Computed values

Task: estimate the HSE06 result for Ca₂Zr₃O₈ in C2/m.
Answer: theoretical minimum direct energy gap 4.55 eV, theoretical density 4.53 g/cm3 and formation energy with respect to competing phases 84 meV per atom

Task: estimate the HSE06 result for TlGd₄Al₃Ta₂O₁₆ in Pc.
Answer: theoretical minimum direct energy gap 4.61 eV

Task: estimate the HSE06 result for KNa₁₁BiNb₃O₁₆ in Cm.
Answer: theoretical minimum direct energy gap 3.98 eV

Q: What does HSE06 give for RbScHf₂Se₆ in P-31m?
A: The theoretical minimum direct energy gap is 2.57 eV.

Task: estimate the HSE06 result for Mg₄CdO₅ in C2/m.
Answer: theoretical minimum direct energy gap 4.91 eV

Q: What does HSEsol give for Li₄CaMg₂Si₂N₆ in P-1?
A: The theoretical minimum direct energy gap is 4.47 eV, the theoretical density is 2.76 g/cm3 and the formation energy with respect to competing phases is 32 meV per atom.

Q: What does r2SCAN give for Mg2UN3 in C2/m?
A: The theoretical minimum direct energy gap is 1.34 eV.

Q: What does HSE06 give for La2Sn2O7 in Fd-3m?
A: The theoretical minimum direct energy gap is 4.48 eV and the theoretical E_g (with SOC) is 4.46 eV.
As measured, La2Sn2O7 (Fd-3m) has a band gap of 4.5 eV (pyrochlore) and a band gap of 4.3 eV (pyrochlore).

Q: What does r2SCAN+U give for B-vanadium pentoxide?
A: The theoretical minimum direct energy gap is 1.84 eV.
As measured, V2O5 (Pmmn) has a smallest direct gap of 2.3 eV (powder, diffuse reflectance).

Q: What does HSE06 give for rock-salt strontium polonide?
A: The theoretical minimum direct energy gap is 2.34 eV, the theoretical E_g (with SOC) is 1.42 eV, the theoretical density is 6.13 g/cm3 and the formation energy with respect to competing phases is -354 meV per atom.
In the lab, SrPo (Fm-3m) shows a density of 6.3 g/cm³ (halite type).

Q: What does HSE06 give for PbSbTeSeI in R-3m?
A: The theoretical minimum direct energy gap is 0.85 eV.

Q: What does HSE06 give for Sr₂BeO₃ in Cmce?
A: The theoretical minimum direct energy gap is 5.67 eV and the theoretical E_g (with SOC) is 5.56 eV.